Simulation summary

LDA predicts that LaMoN3 (space group Pmc21) (remark: doubtful: it relaxed to a cell whose proportions differ from the given one's by over 8%) has a volume of 12 Å^3/atom. r²SCAN+D3(BJ)-ATM predicts that Zn8S6TeSe (space group Pm) has a volume of 21 Å^3/atom. PBEsol predicts that delta-AuSn (space group P63/mmc) (+1% uniaxial strain along [11-20]) (remark: doubtful: the k-mesh, or the interpolation on it, may be too coarse) has a volume of 23 Å^3/atom. In experiments on unstrained AuSn (P63/mmc), the volume is 22.35 Å³/atom (diffraction). PBEsol predicts that MgZn2In2Se6 (space group P1) (-2% biaxial strain in the (100) plane) has a volume of 25 Å^3/atom. PBEsol gives GaNbO4 (space group I-4) a volume of 25 Å^3/atom. Experiment gives GaNbO4 (C2) a volume of 12.59 Å³/atom (diffraction). OFR2 predicts that Sc2MoB6 (space group P6/mmm) has a volume of 9 Å^3/atom. r²SCAN gives SrIr2Ge2 (space group I4/mmm) a volume of 19 Å^3/atom. r²SCAN gives LaYO4 (space group P1) ((010) plane strained biaxially by +3%) a volume of 15 Å^3/atom. r²SCAN predicts that CaMgZn2Al2 (space group P-3m1) has a volume of 20 Å^3/atom. PET-OMAD-S+D3(BJ) (machine-learned potential) gives CdZn2SeTe2 (space group Imm2) a volume of 27 Å^3/atom. PET-OMAD-S (machine-learned potential) predicts that Cd3HgSSeTe2 (space group Amm2) has a volume of 30 Å^3/atom. PBEsol predicts that BaSr2MgTe4 (space group P2/m) has a volume of 35 Å^3/atom. r²SCAN predicts that MgCdHgCuO4 (space group Cm) has a volume of 13 Å^3/atom. vdW-DF2 predicts that CoPt3O6 (space group Cmmm) (under 8 GPa pressure) (remark: not the ground state) has a volume of 12 Å^3/atom. r²SCAN predicts that ZrTaN (space group P4/nmm) has a volume of 14 Å^3/atom. rev-vdW-DF2 predicts that RbSi (space group P3m1) has a volume of 36 Å^3/atom. When RbSi (P-43n) is measured, the volume is 34.66 Å³/atom (293 K, diffraction).